Calculated properties

Ge5C (space group P3m1) by MACE-MPA-0 (machine-learned potential) -> volume per atom 19.3 Å3/atom
PbHgSe2 (space group R-3m), at 1.5 GPa by DFT (PBE) -> volume per atom 26.4 Å3/atom
Ba2SrTi3O9 (space group Cm) by DFT (PBE) -> volume per atom 13.0 Å3/atom
ordered Ta0.4Nb0.6N (space group Cm), +2% biaxial strain in the (001) plane by PET-MAD-S 1.6 (machine-learned potential) -> volume per atom 11.2 Å3/atom
LaBiAl2O6 (space group R32) by DFT (PBEsol) -> volume per atom 10.8 Å3/atom
CoPd (space group P3m1) by PET-OMat-S (machine-learned potential) -> volume per atom 13.3 Å3/atom
InBSb2 (space group P-4m2), +1% biaxial strain in the (001) plane by r2SCAN meta-GGA -> volume per atom 26.3 Å3/atom
rock-salt InN (space group Fm-3m) by GFN1-xTB (tight binding) -> volume per atom 14.4 Å3/atom [experiment: InN (P63mc): volume = 15.39 Å³/atom (diffraction)]
HfScAuGa (space group F-43m) by DFT (PBEsol) -> volume per atom 18.6 Å3/atom
Pb2FeNbO6 (space group Pmm2), spins alternating (001) planes by DFT (PBEsol) -> volume per atom 12.8 Å3/atom
Nb3SnS8 (space group P-4m2) by PET-OMat-S (machine-learned potential) -> volume per atom 20.1 Å3/atom
Zn5Se2Te3 (space group R3m) by r2SCAN meta-GGA -> volume per atom 26.2 Å3/atom
Al8P3As5 (space group R3m) by DFT (PBEsol) -> volume per atom 22.0 Å3/atom
Na3AgS2 (space group Ibam), +0.5% biaxial strain in the (001) plane by DFT (PBEsol) -> volume per atom 22.9 Å3/atom [experiment: unstrained Na3AgS2 (Ibam): volume = 23.06 Å³/atom (diffraction)]
Mg2Sn2As3 (space group R3m), -1% biaxial strain in the (10-10) plane by PET-OMAD-S (machine-learned potential) -> volume per atom 22.6 Å3/atom
SbB2N3 (space group P-6m2) by PBE+D3(BJ) -> volume per atom 12.0 Å3/atom
wurtzite SiC, -1% biaxial strain in the (11-20) plane by DFT (PBEsol) -> volume per atom 10.2 Å3/atom [experiment: unstrained SiC (P63mc): volume = 10.34 Å³/atom (diffraction)]
W4TaSi7 (space group Amm2), at 4 GPa by PET-MAD-S 1.6 (machine-learned potential) -> volume per atom 13.8 Å3/atom
WMoGe2Si2 (space group Cm), -2% biaxial strain in the (010) plane by DFT (PBE) -> volume per atom 14.1 Å3/atom
PbSnSeTe (space group P4/mmm) by PET-OMat-S (machine-learned potential) -> volume per atom 31.8 Å3/atom
Sr2RuNbO6 (space group I4/m), -0.8% biaxial strain in the (001) plane by MACE-MPA-0 (machine-learned potential) -> volume per atom 13.0 Å3/atom
zircon-type ScPO4 (space group I41/amd) by DFT (PBEsol) -> volume per atom 10.5 Å3/atom [experiment: volume = 10.50 Å³/atom (diffraction)]
InAgO (space group Cmme) by DFT-LDA -> volume per atom 17.1 Å3/atom
Tl2Cu2SnS4 (space group Ibam), +2.4% biaxial strain in the (100) plane by PET-OMat-S (machine-learned potential) -> volume per atom 24.0 Å3/atom [experiment: unstrained Tl2Cu2SnS4 (Ibam): volume = 22.58 Å³/atom (175 K, diffraction)]
HfMoN2 (space group Pnnm) by DFT (PBEsol) -> volume per atom 10.7 Å3/atom
Sr3CoTaO7 (space group Aea2) by PBE+U -> volume per atom 14.0 Å3/atom
niccolite (NiAs), at 7.5 GPa by PET-OMat-S (machine-learned potential) -> volume per atom 13.7 Å3/atom [experiment: NiAs (P63/mmc) at ambient pressure: volume = 14.07 Å³/atom (diffraction)]
hcp Mg by RPBE -> volume per atom 23.6 Å3/atom [experiment: volume = 23.79 Å³/atom (diffraction)]
ordered W0.5Mo0.5Te2 (space group P-6m2), -0.8% uniaxial strain along [1-100] by vdW-DF-cx -> volume per atom 25.0 Å3/atom
Mg2Cu (space group Fddd) by DFT (PBEsol) -> volume per atom 17.6 Å3/atom [experiment: volume = 18.22 Å³/atom (diffraction)]
NaKClI (space group R3m), at 2 GPa by DFT (PBEsol) -> volume per atom 28.8 Å3/atom
PdCo3GeSi (space group Pmma) by DFT (PBE) -> volume per atom 12.4 Å3/atom